PBE gives CdZn5O6 (Cm) (-4.5% biaxial strain in the (010) plane) an average volume per atom of 12.5 A^3/atom. PBE gives ordered Hf₀.₅Zr₀.₅O₂ (P4̄m2) (+1.2% biaxial strain in the (001) plane) a lattice strain perpendicular to the (001) planes of -0.460 %. MACE-MPA-0 (machine-learned potential) gives Hf₃AlC₂ (P6₃/mmc) (on the lattice of Ti3AlC2) a G_VRH of 158.8 GPa, a Young's modulus (Voigt–Reuss–Hill average) of 411.1 GPa, an elastic constant C11 of 521.6 GPa, an elastic constant C12 of 228.0 GPa, an elastic constant C13 of 245.4 GPa and an elastic constant C33 of 516.6 GPa. PBE gives Cu3In2AlO6 (C2/m) (+3% biaxial strain in the (010) plane) (remark: doubtful: it includes the strain energy of another functional's geometry) an energy relative to the unstrained structure of 2.227 meV/atom. PBEsol predicts that ordered Cd₀.₂₅Zn₀.₇₅Te (Cm) (-0.75% biaxial strain in the (001) plane) has an effective mass of electrons of 0.08 m₀. revPBE gives Y₆ScAlN₈ (C2/m) (remark: doubtful: the gap is so narrow that the bands may be inverted) an effective mass of electrons of 0.20 m₀. LDA predicts that BVCGe (R3m) has an E_form of 0.16 eV/atom. r2SCAN predicts that ordered Hf₀.₅Ti₀.₅O₂ (P4̄2₁m) has an E_form of -3.61 eV/atom. When HfTiO4 (orthorhombic alpha-PbO2 type, disordered, Pbcn) is measured, the formation enthalpy is -2034 kJ/mol (powder, 298 K, oxide-melt solution calorimetry with tabulated oxide enthalpies). LDA gives GeSi2O6 (C2) (+1% biaxial strain in the (100) plane) (remark: doubtful) a hole effective mass (harmonic mean over directions) of 3.640 m₀. PBE+D3(BJ) predicts that SnReS₂Te₂ (P6̄m2) has an E_form of -0.13 eV/atom. PBEsol predicts that Ba₂CuTeSe₆ (I4/m) (at 1.5 GPa) has an electronic DOS in a window of about ±0.2 eV centered on the Fermi energy of 0.244 states/eV per atom. PBE predicts that CaMg2Bi2 (P-3m1) has an effective mass of electrons of 0.03 m₀. PBEsol gives Ga2AlPAs2 (I-4m2) (-1.2% biaxial strain in the (100) plane) a calculated band-gap energy of 1.16 eV. PBE0@PBE gives InTeI (P2₁/c) a calculated band-gap energy of 2.17 eV. PBEsol predicts that B2 PdMn (Pm-3m) (+3% biaxial strain in the (110) plane, other dimensions held) has a total magnetic moment per atom of 0.00 Bohr magnetons per atom. PET-OMAD-S (machine-learned potential) gives ordered In₀.₅Al₀.₅P (P3m1) an E_form of -0.36 eV/atom. PET-OMat-S (machine-learned potential) gives Zr8C3N5 (C2/m) (C2/m order with 54% unlike pairs) an average volume per atom of 12.5 A^3/atom. PET-OMAD-S (machine-learned potential) predicts that ordered Al₀.₅In₀.₅As (P3m1) has an E_form of -0.12 eV/atom. r²SCAN+rVV10 predicts that Sn4PtSe10 (P-3m1) (+2% uniaxial strain along [11-20]) has a mean transverse strain ε_trans of -0.728 %. SevenNet-0 (machine-learned potential) gives niobium(V) oxide (Cmmm) (-0.8% uniaxial strain along [100]) an energy relative to the unstrained structure of 0.548 meV/atom and a uniaxial stress (+ tensile, − compressive) of -1.502 GPa. LDA predicts that CsRbSnF₆ (P3m1) (+2% biaxial strain in the (10-10) plane) has an average volume per atom of 16.2 A^3/atom. HSE06@PBE predicts that rhombohedral perovskite cesium germanium triiodide (+0.5% biaxial strain in the (11-20) plane) has a calculated band-gap energy of 1.08 eV. Experimentally, unstrained CsGeI3 (R3m) has a band gap of 1.63 eV. SevenNet-0+D3(BJ) (machine-learned potential) predicts that HfPtSe4 (P2/m) (-1.2% biaxial strain in the (100) plane) has an energy relative to the unstrained structure of 1.576 meV/atom and a mean in-plane stress (negative in compression) of -0.957 GPa. PBEsol predicts that iron(III) antimonate (F222) has an E_form of -1.39 eV/atom.